First-principles data

r2SCAN+U+rVV10 predicts that Fe12 H26 O27 Si1 (Cm) has a formation energy of -1.3 eV/atom.
hybrid DFT (HSE06) predicts that C1 Si1 (Aem2) has a volume of 10 Å³/atom. When C1 Si1 (51-layer polytype, R3m) is measured, the volume is 10.34 Å³/atom (diffraction).
DD-RSH-CAM with spin-orbit coupling gives Cd1 Hf1 Mg1 S4 (Imma) a calculated band gap of 2.2 eV.
r2SCANh predicts that Be12 Ge1 Se16 Zn3 (R3m) (spin-paired calculation) has a volume of 19 Å³/atom.
DFT (r2SCAN) predicts that La32 Sn23 (I4̄) has a volume of 35 Å³/atom.
DFT (r2SCAN) predicts that As2 Cs1 Cu3 O8 Rb2 (R3̄m) has a density of 4.42 g/cm³, an energy above competing phases of 17 meV/atom and a cohesive energy of 4.05 eV/atom.
DFT (r2SCAN) gives the Ge5 Ir2 (101̄) surface (C2/c) a surface energy of 0.9 J/m2.
r2SCAN+rVV10 gives Ge1 Li2 Mg1 Te4 (I4̄2m) a magnetic moment of 0.0 μB/atom.
r2SCAN+rVV10 gives Cs1 Ga2 O6 Ru1 (Cmcm) a shear modulus of 29 GPa and a Young's modulus of 76 GPa.
DFT (r2SCAN) predicts that chalcopyrite CdSiSb₂ has an electronic permittivity by r2SCAN of 14.73.
DFT (r2SCAN) predicts that O1 V1 (Pmmn) has a density of 5.71 g/cm³, an energy above competing phases of 34 meV/atom and a cohesive energy of 5.97 eV/atom. In experiments on O1 V1 (Fm-3m), the cohesive energy is 1195 kJ/mol, or 6.193 eV per atom (heats of formation). In experiments on O1 V1 (rock-salt, Fm-3m), the density is 5.758 g/cm³ (287 K).
DFT (r2SCAN) gives the Co1 Ge1 O5 Y1 (100) surface (Pbam) (spin-paired calculation) a surface energy of 1.9 J/m2.
r2SCAN+U gives Co1 O9 V3 (C2/c) a formation energy of -2.1 eV/atom.
DFT (r2SCAN) gives the (110) surface of chalcopyrite ZnSiP2 (I-42d) an ionization potential of 5.8 eV.
DFT (r2SCAN) gives Cd7 Cl12 F6 Pb1 (P312) a bulk modulus of 15 GPa.
DFT (r2SCAN) predicts that Na1 O4 Pb1 Rb1 Ti1 (R3) has a volume of 19 Å³/atom.